DFT results

- Cd3Se2Te (Cmc21), -3.6% uniaxial strain along [100], other dimensions held: bond-order (force field) (remark: without LO-TO splitting) ω_max(Γ) 236 cm-1
- hexagonal VAl (P-6m2): GGA-PBEsol (remark: without LO-TO splitting) ω_max(Γ) 367 cm-1
- hexagonal TiAl (P-6m2), biaxial ε_∥ = -1%, (0001) plane: GGA-PBE (remark: without LO-TO splitting) ω_max(Γ) 336 cm-1
- tetragonal CdIn2Se4 (P-42m), uniaxial strain ∥ [100]: -3.6%, transverse dimensions constant: GGA-PBEsol (remark: without LO-TO splitting) ω_max(Γ) 217 cm-1
- Al6P5As (C222): PET-OMat-S (machine-learned potential) (remark: without LO-TO splitting) ω_max(Γ) 438 cm-1
- tetragonal Pb2NbTiO6 (P4mm): MACE-MPA-0 (machine-learned potential) (remark: without LO-TO splitting) ω_max(Γ) 602 cm-1
- trigonal ordered Cd0.5Zn0.5Te (P3m1), biaxial ε_∥ = -0.5%, (0001) plane: GGA-PBE (remark: without LO-TO splitting) ω_max(Γ) 165 cm-1
- trigonal InGa2P2Sb (P3m1): PET-OMAD-S (machine-learned potential) (remark: without LO-TO splitting) ω_max(Γ) 341 cm-1
- orthorhombic FeCoPdNi (Pmmm): SevenNet-0 (machine-learned potential) (remark: without LO-TO splitting) ω_max(Γ) 224 cm-1
- monoclinic YAlSc8Ga2N12 (C2/m): PET-OMat-S (machine-learned potential) (remark: without LO-TO splitting) ω_max(Γ) 642 cm-1
- rhombohedral YSc2InN4 (R-3m), -1.2% [0001] uniaxial strain: GGA-PBEsol (remark: without LO-TO splitting) ω_max(Γ) 613 cm-1
- InAlZnO4 (R3m): GGA-PBEsol (remark: without LO-TO splitting) ω_max(Γ) 675 cm-1
- tetragonal Ca2TiSnO6 (P4/mmm): PET-OMat-S (machine-learned potential) (remark: without LO-TO splitting) ω_max(Γ) 787 cm-1
- tetragonal WGeSi (I4mm), biaxial ε_∥ = +1.5%, (001) plane: SevenNet-l3i5 (machine-learned potential) (remark: without LO-TO splitting) ω_max(Γ) 400 cm-1
- orthorhombic Co2Ni5 (Immm): MEAM (force field) (remark: without LO-TO splitting) ω_max(Γ) 326 cm-1
- hexagonal Hf4C3Si (P63/mmc): GGA-PBEsol (remark: without LO-TO splitting) ω_max(Γ) 660 cm-1
- tetragonal ordered HgSe0.8Te0.2 (I-4m2), +2% [001] uniaxial strain: r2SCAN+D4 (remark: without LO-TO splitting) ω_max(Γ) 165 cm-1
- 2H-SnS2 (P-3m1): PBEsol+D3 (remark: without LO-TO splitting) ω_max(Γ) 339 cm-1; vs experiment: highest zone-centre phonon = 339 cm⁻¹ (single crystal, room-temperature far-infrared reflectivity)
- zinc-blende ZnS: GGA-PBE (remark: without LO-TO splitting) ω_max(Γ) 264 cm-1; vs experiment: highest zone-centre phonon = 276.9 cm⁻¹ (inelastic neutron scattering at room temperature)
- rhombohedral In2AlGaO6 (R3): MACE-MPA-0 (machine-learned potential) (remark: without LO-TO splitting) ω_max(Γ) 628 cm-1
- tetragonal TlInI2 (P4/mmm): RPBE (remark: without LO-TO splitting) ω_max(Γ) 67 cm-1
- cubic SiTi (Fm-3m), (001) biaxial strain, ε_∥ = -1.5%, ε_⊥ = 0: r2SCAN meta-GGA (remark: without LO-TO splitting) ω_max(Γ) 427 cm-1
- anti-K2NiF4-type Ca4As2O: r2SCAN meta-GGA (remark: without LO-TO splitting) ω_max(Γ) 430 cm-1
- cubic ordered Al0.75In0.25P (P-43m), +1% [001] uniaxial strain: PBE+D3(BJ) (remark: without LO-TO splitting) ω_max(Γ) 435 cm-1
- wurtzite InP (P63mc), +2% [0001] uniaxial strain: r2SCAN meta-GGA (remark: without LO-TO splitting) ω_max(Γ) 322 cm-1; vs experiment: unstrained InP (zinc blende, F-43m): highest zone-centre phonon = 302 cm⁻¹ (confocal micro-Raman)
- monoclinic In6Ga2Te3Se5 (Pm): MACE-MPA-0+D3(BJ) (machine-learned potential) (remark: without LO-TO splitting) ω_max(Γ) 240 cm-1
- hcp Co (P63/mmc): MEAM (force field) (remark: without LO-TO splitting) ω_max(Γ) 269 cm-1
- tetragonal NiAl7 (I4/mmm), biaxial ε_∥ = +3.6%, (001) plane: PET-OMAD-S (machine-learned potential) (remark: without LO-TO splitting) ω_max(Γ) 344 cm-1
- tetragonal La2FeAlO6 (P4/mmm): SevenNet-0 (machine-learned potential) (remark: without LO-TO splitting) ω_max(Γ) 646 cm-1
- cubic ordered GaAs0.75P0.25 (P-43m), in the unit cell of In4As3P: GGA-PBE (remark: doubtful; without LO-TO splitting) ω_max(Γ) 219 cm-1
- Zn3SSe2 (Imm2): GGA-PBE (remark: without LO-TO splitting) ω_max(Γ) 289 cm-1
- Pb2GeSn (P3m1): SevenNet-l3i5 (machine-learned potential) (remark: without LO-TO splitting) ω_max(Γ) 207 cm-1